Calculated properties

Task: estimate the SevenNet-0 (machine-learned potential) result for tetragonal InSi₂TaO₈ (space group I4̄m2).
Answer: C44 66.65 GPa, VRH Poisson's ratio 0.331, v_L (polycrystal) 7.308 km s⁻¹, v_t (polycrystal) 3.674 km s⁻¹ and Θ_D (elastic) 552.5 K

Task: estimate the MACE-MPA-0 (machine-learned potential) result for wurtzite BAs.
Answer: C44 69.34 GPa

Task: estimate the DFT (LDA) result for tetragonal ScYN₂ (space group P4/mmm).
Answer: C44 145.2 GPa, VRH Poisson's ratio 0.199, v_L (polycrystal) 8.584 km s⁻¹, v_t (polycrystal) 5.264 km s⁻¹ and Θ_D (elastic) 743.7 K

Task: estimate the PET-MAD-S 1.6 (machine-learned potential) result for trigonal InGa₃Al₂N₆ (space group P3m1).
Answer: C44 82.49 GPa

Q: What does PET-OMat-S (machine-learned potential) give for trigonal InAl₂As₂Sb (space group P3m1)?
A: The C44 is 26.56 GPa.

Q: What does MACE-MPA-0 (machine-learned potential) give for tetragonal BaNi₂GaSi (space group I4mm)?
A: The C44 is 15.97 GPa.

Q: What does PET-OMAD-S (machine-learned potential) give for TaNbP2 (space group P-6)?
A: The C44 is 82.77 GPa.

Task: estimate the MACE-MPA-0 (machine-learned potential) result for rhombohedral Ge₃Si₇ (space group R3m).
Answer: C44 40.65 GPa, VRH Poisson's ratio 0.261, Vickers hardness H_V from an empirical formula 7.077 GPa, v_L (polycrystal) 6.690 km s⁻¹, v_t (polycrystal) 3.803 km s⁻¹ and Θ_D (elastic) 454.5 K

Q: What does SevenNet-l3i5+D3(BJ) (machine-learned potential) give for trigonal AlNO₄ (space group P3₂21)?
A: The C44 is 46.17 GPa, the VRH Poisson's ratio is 0.287, the v_L (polycrystal) is 6.633 km s⁻¹, the v_t (polycrystal) is 3.627 km s⁻¹ and the Θ_D (elastic) is 551.2 K.

Task: estimate the DFT (PBE) result for hexagonal WSn₂ (space group P6₄22).
Answer: C44 59.32 GPa, VRH Poisson's ratio 0.283, v_L (polycrystal) 4.317 km s⁻¹, v_t (polycrystal) 2.373 km s⁻¹ and Θ_D (elastic) 290.5 K

Task: estimate the DFT (PBE) result for rock-salt ZrN.
Answer: C44 116.4 GPa, VRH Poisson's ratio 0.252, v_L (polycrystal) 7.891 km s⁻¹, v_t (polycrystal) 4.542 km s⁻¹ and Θ_D (elastic) 653.4 K
As measured, it has a C44 of 138 GPa (295 K, neutron scattering), a Poisson's ratio of 0.25 and a Debye temperature of 515 K (calorimetric, heat capacity).

Q: What does MACE-MPA-0 (machine-learned potential) give for trigonal Ga₃AlN₃Sb (space group P3m1) (remark: doubtful: it relaxed to a cell whose proportions differ from the given one's by over 8%)?
A: The C44 is 27.98 GPa, the VRH Poisson's ratio is 0.321, the v_L (polycrystal) is 5.106 km s⁻¹, the v_t (polycrystal) is 2.619 km s⁻¹ and the Θ_D (elastic) is 356.8 K.

Task: estimate the PET-MAD-S 1.6 (machine-learned potential) result for trigonal MgZn₂SeTe₂ (space group P3m1).
Answer: C44 18.68 GPa, VRH Poisson's ratio 0.292, v_L (polycrystal) 3.886 km s⁻¹, v_t (polycrystal) 2.105 km s⁻¹ and Θ_D (elastic) 230.2 K

Q: What does PET-OMAD-S (machine-learned potential) give for tetragonal InScN₂ (space group P4̄m2)?
A: The C44 is 55.08 GPa.

Q: What does MACE-MPA-0 (machine-learned potential) give for tetragonal Cu₃MnSb₂ (space group P4mm)?
A: The C44 is 26.12 GPa, the VRH Poisson's ratio is 0.336, the v_L (polycrystal) is 3.622 km s⁻¹, the v_t (polycrystal) is 1.801 km s⁻¹ and the Θ_D (elastic) is 234.0 K.

Task: estimate the PET-MAD-S 1.6 (machine-learned potential) result for hexagonal Sc₃Ru₂ (space group P6₃/m).
Answer: C44 28.44 GPa, VRH Poisson's ratio 0.370, v_L (polycrystal) 5.007 km s⁻¹, v_t (polycrystal) 2.274 km s⁻¹ and Θ_D (elastic) 282.1 K

Task: estimate the PET-OMat-S (machine-learned potential) result for hexagonal TaNbCN (space group P6̄).
Answer: C44 155.8 GPa

Q: What does SevenNet-l3i5 (machine-learned potential) give for trigonal PdNi₂ (space group P3̄m1)?
A: The C44 is 54.02 GPa, the VRH Poisson's ratio is 0.336, the v_L (polycrystal) is 5.153 km s⁻¹, the v_t (polycrystal) is 2.563 km s⁻¹ and the Θ_D (elastic) is 367.3 K.

Task: estimate the PET-OMat-S (machine-learned potential) result for tetragonal TaMoO₄ (space group I4₁md) (remark: doubtful: it relaxed to a cell whose proportions differ from the given one's by over 8%).
Answer: C44 82.65 GPa, VRH Poisson's ratio 0.318, v_L (polycrystal) 6.443 km s⁻¹, v_t (polycrystal) 3.329 km s⁻¹ and Θ_D (elastic) 478.9 K

Q: What does MACE-MPA-0 (machine-learned potential) give for hexagonal PbBe₃O₄ (space group P6̄2c)?
A: The C44 is 42.75 GPa, the VRH Poisson's ratio is 0.295, the v_L (polycrystal) is 6.070 km s⁻¹, the v_t (polycrystal) is 3.274 km s⁻¹ and the Θ_D (elastic) is 493.4 K.

Q: What does PET-MAD-S 1.6 (machine-learned potential) give for In6GaN2As5 (space group R3m)?
A: The C44 is 25.42 GPa, the VRH Poisson's ratio is 0.313, the Vickers hardness H_V from an empirical formula is 4.451 GPa, the v_L (polycrystal) is 4.307 km s⁻¹, the v_t (polycrystal) is 2.247 km s⁻¹ and the Θ_D (elastic) is 261.0 K.

Q: What does PET-OMAD-S (machine-learned potential) give for LiCu2 (space group P-3m1)?
A: The C44 is 22.97 GPa, the VRH Poisson's ratio is 0.332, the v_L (polycrystal) is 4.529 km s⁻¹, the v_t (polycrystal) is 2.273 km s⁻¹ and the Θ_D (elastic) is 333.2 K.

Task: estimate the SevenNet-l3i5 (machine-learned potential) result for rhombohedral Nb₃Mo₃PtAl (space group R3).
Answer: C44 85.50 GPa, VRH Poisson's ratio 0.346, v_L (polycrystal) 5.521 km s⁻¹, v_t (polycrystal) 2.676 km s⁻¹ and Θ_D (elastic) 350.9 K

Q: What does MACE-MPA-0 (machine-learned potential) give for trigonal SnSiO₄ (space group P3̄m1)?
A: The C44 is 3.57 GPa.